First-principles data

| Formula | Symmetry | Case | Functional | Result | experimental value |
|---|---|---|---|---|---|
| β-Fe2PO5 | I4_1/amd | - | GGA-PBEsol | density of states within about 0.4 eV of the Fermi energy 0.526 states/eV per atom; largest local spin magnetic moment μ_spin 3.545 μ_B | Fe2PO5 (Pnma): ordered moment = 4.22 μB (for Fe, the larger of two iron sites, at 12.1 K) |
| Rb4RuS4 | P-43m | - | GGA-PBEsol | ρ_calc 3.362 g/cc; average nearest-neighbour interatomic distance 2.706 Å; a 6.558 Å; ⟨d⟩ from the Ru site to its 4 NNs 2.235 Å | - |
| Sn2ZrTiO6 | P4/mmm | at 8 GPa | LDA | theoretical electronic band gap 1.06 eV | - |
| Sn3ReS6Se2 | P3m1 | - | revTPSS | density of states within about 0.4 eV of the Fermi energy 0.263 states/eV per atom | - |